{"formula": "NaIr2", "sg": "Fd-3m", "xc": "HISS", "remark": "without LO-TO splitting", "highest optical phonon frequency at Γ [cm-1]": 255}
{"formula": "La2InGa3Al4", "sg": "Amm2", "xc": "PBEsol", "remark": "without LO-TO splitting", "highest optical phonon frequency at Γ [cm-1]": 293}
{"formula": "hafnium niobium carbide Hf₂NbC₃", "sg": "P3̄m1, trigonal", "case": "-0.8% [0001] uniaxial strain", "xc": "MACE-MPA-0 (machine-learned potential)", "remark": "without LO-TO splitting", "highest optical phonon frequency at Γ [cm-1]": 644}
{"formula": "AlBN₂", "sg": "Pmc2₁, orthorhombic", "xc": "PET-OMAD-S (machine-learned potential)", "remark": "without LO-TO splitting", "highest optical phonon frequency at Γ [cm-1]": 1005}
{"formula": "chromium nitride Cr₃N₂", "sg": "R3̄m, rhombohedral", "xc": "r2SCAN", "remark": "doubtful; without LO-TO splitting", "highest optical phonon frequency at Γ [cm-1]": 631}
{"formula": "GeSi₇", "sg": "Cm, monoclinic", "case": "-1.6% equibiaxial strain in (001)", "xc": "Tersoff (force field)", "remark": "without LO-TO splitting", "highest optical phonon frequency at Γ [cm-1]": 546}
{"formula": "AuIn3Sb2Te2", "sg": "P-4m2", "case": "on the lattice of AgIn3Sb2Te2", "xc": "PBEsol", "remark": "without LO-TO splitting", "highest optical phonon frequency at Γ [cm-1]": 175}
{"formula": "VRh", "sg": "Pm-3m", "xc": "MACE-MPA-0 (machine-learned potential)", "remark": "without LO-TO splitting", "highest optical phonon frequency at Γ [cm-1]": 111}
{"formula": "Au₃Ag₂ intermetallic", "sg": "C2/m, monoclinic", "case": "+1.2% equibiaxial strain in (001)", "xc": "EAM (force field)", "remark": "without LO-TO splitting", "highest optical phonon frequency at Γ [cm-1]": 154}
{"formula": "Lu2Sc3AgSe8", "sg": "R3m", "xc": "r2SCAN", "remark": "without LO-TO splitting", "highest optical phonon frequency at Γ [cm-1]": 282}
{"formula": "gallium aluminum arsenide Ga₂AlAs₃", "sg": "P3m1, trigonal", "case": "+2.4% equibiaxial strain in (0001)", "xc": "PET-OMat-S (machine-learned potential)", "remark": "without LO-TO splitting", "highest optical phonon frequency at Γ [cm-1]": 350}
{"formula": "Ga2Al2As3Sb", "sg": "Cmm2", "case": "+2% uniaxial strain along [010]", "xc": "PBEsol", "remark": "without LO-TO splitting", "highest optical phonon frequency at Γ [cm-1]": 350}
{"formula": "titanium zirconium nitride Ti₄ZrN₄", "sg": "I4/m, tetragonal", "xc": "r2SCAN", "remark": "without LO-TO splitting", "highest optical phonon frequency at Γ [cm-1]": 567}
{"formula": "calcium gold copper phosphide Ca₂AuCuP₂", "sg": "P6̄m2, hexagonal", "case": "-1% equibiaxial strain in (101̄0)", "xc": "HSE06", "remark": "without LO-TO splitting", "highest optical phonon frequency at Γ [cm-1]": 297}
{"formula": "SnGe4", "sg": "R3m", "xc": "GFN1-xTB (tight binding)", "remark": "without LO-TO splitting", "highest optical phonon frequency at Γ [cm-1]": 247}
{"formula": "lithium indium sulfide LiInS₂", "sg": "P4̄m2, tetragonal", "xc": "LDA", "remark": "without LO-TO splitting", "highest optical phonon frequency at Γ [cm-1]": 408, "lab value": "LiInS2 (Pna21): highest zone-centre phonon = 400 cm⁻¹ (at room temperature, by infrared reflectivity, on a single crystal)"}
{"formula": "ZrCu₄Sn intermetallic", "sg": "F4̄3m, cubic", "xc": "HSE06", "remark": "without LO-TO splitting", "highest optical phonon frequency at Γ [cm-1]": 279}
{"formula": "calcium silver copper arsenide Ca₂AgCuAs₂", "sg": "P6̄m2, hexagonal", "xc": "HSE06", "remark": "without LO-TO splitting", "highest optical phonon frequency at Γ [cm-1]": 241}
{"formula": "SrMg₂PtCd intermetallic", "sg": "I4mm, tetragonal", "xc": "PBEsol", "remark": "without LO-TO splitting", "highest optical phonon frequency at Γ [cm-1]": 274}
{"formula": "Ba₄Ge₂SeS₇", "sg": "P1, triclinic", "case": "with the lattice vectors of Ba₄Si₂SeS₇", "xc": "PBEsol", "remark": "without LO-TO splitting", "highest optical phonon frequency at Γ [cm-1]": 401}
{"formula": "ZrIrAgAl", "sg": "F-43m", "xc": "SevenNet-l3i5 (machine-learned potential)", "remark": "without LO-TO splitting", "highest optical phonon frequency at Γ [cm-1]": 224}
{"formula": "scandium yttrium aluminum nitride Sc₄YAl₃N₈", "sg": "R3m, rhombohedral", "xc": "PBEsol", "remark": "without LO-TO splitting", "highest optical phonon frequency at Γ [cm-1]": 709}
{"formula": "MoB", "sg": "I41/amd", "case": "+1.6% biaxial strain in the (100) plane", "xc": "HSE12", "remark": "without LO-TO splitting", "highest optical phonon frequency at Γ [cm-1]": 703}
{"formula": "YCdInO4", "sg": "R3m", "xc": "MACE-MPA-0 (machine-learned potential)", "remark": "without LO-TO splitting", "highest optical phonon frequency at Γ [cm-1]": 582}
{"formula": "strontium zirconium oxide Sr₆ZrO₈", "sg": "Fm3̄m, cubic", "xc": "vdW-DF", "remark": "without LO-TO splitting", "highest optical phonon frequency at Γ [cm-1]": 530}
{"formula": "Nb₂Zn intermetallic", "sg": "I4/mcm, tetragonal", "xc": "PET-OMat-S (machine-learned potential)", "remark": "without LO-TO splitting", "highest optical phonon frequency at Γ [cm-1]": 270}
{"formula": "PdCu4Bi", "sg": "F-43m", "case": "on the lattice of PdCu4Sb", "xc": "HSE06", "remark": "without LO-TO splitting", "highest optical phonon frequency at Γ [cm-1]": 311}
{"formula": "magnesium cadmium zinc oxide Mg₂CdZnO₄", "sg": "Cm, monoclinic", "xc": "MACE-MPA-0+D3(BJ) (machine-learned potential)", "remark": "without LO-TO splitting", "highest optical phonon frequency at Γ [cm-1]": 546}
{"formula": "2H-WSe2", "sg": "P63/mmc", "case": "+1.5% shear strain between [11-20] and [0001]", "xc": "r2SCAN+D3(BJ)", "remark": "without LO-TO splitting", "highest optical phonon frequency at Γ [cm-1]": 311, "lab value": "unstrained WSe2 (P63/mmc): highest zone-centre phonon = 310 cm⁻¹ (resonant Raman scattering)"}
{"formula": "Sr2STe", "sg": "P4/mmm", "case": "on the lattice of Ba2STe", "xc": "PET-OMAD-S+D3(BJ) (machine-learned potential)", "remark": "without LO-TO splitting", "highest optical phonon frequency at Γ [cm-1]": 137}
{"formula": "Ti₆ZnAl intermetallic", "sg": "Pm3̄, cubic", "xc": "HSE06", "remark": "without LO-TO splitting", "highest optical phonon frequency at Γ [cm-1]": 352}
{"formula": "KScSe2", "sg": "P-3m1", "xc": "r2SCAN", "remark": "without LO-TO splitting", "highest optical phonon frequency at Γ [cm-1]": 288}